First-principles data

| Formula | Space group | Method | Volume [Å³/atom] | experimental value |
|---|---|---|---|---|
| LiNiSn | #216 | r2SCAN+rVV10 | 17.0 | - |
| VW | Pm-3m | DFT-PBEsol | 14.2 | - |
| marcasite-type iron diphosphide | - | DFT (r2SCAN) | 12.5 | - |
| ordered Sn0.75Si0.25Se | #26 | r2SCAN+rVV10 | 25.9 | - |
| rock-salt ytterbium monosulfide | - | r2SCAN+rVV10 | 21.1 | volume = 22.87 Å³/atom (diffraction) |
| CaBe2As2 | #164 | r2SCANh | 17.6 | - |
| NdZnAsO | #166 | hybrid DFT (HSE06) | 18.8 | - |
| Lu12Zr10GeSiO42 | #8 | DFT (r2SCAN) | 15.3 | - |
| Mo2OsIr2N | #156 | DFT (r2SCAN) | 13.0 | - |
| Cs2BaZn4Ga4Sb8O32 | P1 | DFT (r2SCAN) | 12.9 | - |
| CuMg3AlTe5 | #4 | r2SCAN+rVV10 | 30.8 | - |
| Cs2Mg2RhSb3O12 | #81 | DFT-PBEsol | 16.1 | - |
| CaCd2ZnO4 | #166 | DFT (r2SCAN) | 12.3 | - |
| Na2MgSbBr | #129 | optB86b-vdW | 27.8 | - |
| SbAsTe3 | #159 | r2SCAN+rVV10 | 31.7 | - |
| LiTa(BO3)2 | #148 | r2SCAN+U | 9.8 | - |